Computed values

PSb2Sc6 (P-62m) by vdW-DF-cx -> bulk elastic modulus 87 GPa
ordered In0.8Ga0.2P (I-4m2) by DFT (PBEsol) -> bulk elastic modulus 70 GPa
AgCaScSrTe4 (P2/m) by DFT (PBEsol) -> bulk elastic modulus 48 GPa
LaO12SbY6 (R-3) by SevenNet-0 (machine-learned potential) -> bulk elastic modulus 124 GPa
Ag3Ca4PdZn2 (C2) by PET-OMat-S (machine-learned potential) -> bulk elastic modulus 46 GPa
Al4As4GaP (Imm2) by PET-MAD-S 1.6 (machine-learned potential) -> bulk elastic modulus 69 GPa
BiLaY (P4/nmm) by DFT (PBEsol) -> bulk elastic modulus 56 GPa
ordered Si3.5Ge1.5C2 (R3) by PET-OMat-S (machine-learned potential) -> bulk elastic modulus 126 GPa
Au2GaSn2 (Cmc21) by PET-OMat-S (machine-learned potential) -> bulk elastic modulus 55 GPa
BaCu2Ge6Sr (Amm2) by MACE-MPA-0 (machine-learned potential) -> bulk elastic modulus 54 GPa
Hf2O8SnZr (P-42m) by r2SCAN meta-GGA -> bulk elastic modulus 232 GPa
Ba3Sr3BiSb2Cl3 (Cm) by r2SCAN meta-GGA -> bulk elastic modulus 21 GPa
Fe2Co (P-3m1) by DFT (PBEsol) -> bulk elastic modulus 216 GPa
Cr3MoTi2 (P4/mmm) by MACE-MPA-0 (machine-learned potential) -> bulk elastic modulus 180 GPa
Ta3Fe8Sn (R3m) by PET-OMat-S (machine-learned potential) -> bulk elastic modulus 136 GPa
AgAl2CuSe4 (Amm2) by DFT (PBEsol) -> bulk elastic modulus 67 GPa
Rh3Pb (Fmmm) by DFT (PBEsol) (remark: doubtful: it relaxed to a cell whose proportions differ from the given one's by over 8%) -> bulk elastic modulus 214 GPa
CaNiRhSi2 (I-4m2) by DFT (PBEsol) -> bulk elastic modulus 124 GPa
La2O5Sn (Pbam) by MACE-MPA-0 (machine-learned potential) -> bulk elastic modulus 143 GPa
Nb2NiS6 (C2/m) by rVV10 -> bulk elastic modulus 47 GPa
As2CoRhS2 (P21) by MACE-MPA-0 (machine-learned potential) -> bulk elastic modulus 151 GPa
GeNiPd5Si2 (Amm2) by MACE-MPA-0 (machine-learned potential) -> bulk elastic modulus 158 GPa
ordered ZrIn0.5Al0.5 (I4/mmm) by PET-OMat-S (machine-learned potential) -> bulk elastic modulus 96 GPa
CoFe6NiPt2 (P4mm) by DFT (PBEsol) -> bulk elastic modulus 213 GPa
perovskite BaO3Sn by PET-OMat-S (machine-learned potential) -> bulk elastic modulus 133 GPa [measured: bulk modulus 176 GPa (cubic perovskite, powder, 300 K, high-pressure synchrotron x-ray diffraction)]
CHfNb (Cm) by PET-OMat-S (machine-learned potential) (remark: doubtful: the cell is unstable against strain in DFT) -> bulk elastic modulus 163 GPa
Bi3Se2Te2 (C2/m) by r2SCAN meta-GGA -> bulk elastic modulus 28 GPa
Al7Ni2Ru5 (P4/mmm) by DFT (PBEsol) -> bulk elastic modulus 203 GPa
Ni4Si2Zr3 (P-62m) by DFT (PBEsol) -> bulk elastic modulus 174 GPa
MnNi4Pt (P2/m) by DFT (PBEsol) -> bulk elastic modulus 221 GPa
F8MgO2V2 (C2/m) by rVV10 -> bulk elastic modulus 24 GPa
GaInSSe2 (R3m) by PET-OMat-S+D3(BJ) (machine-learned potential) -> bulk elastic modulus 32 GPa